Benchmark for Rb6Si2O7 (P21/c)

### Volume
| source | value | notes |
|---|---|---|
| r²SCAN | 19.1 Å³/atom | calculated |
| experiment | 18.53 Å³/atom | diffraction |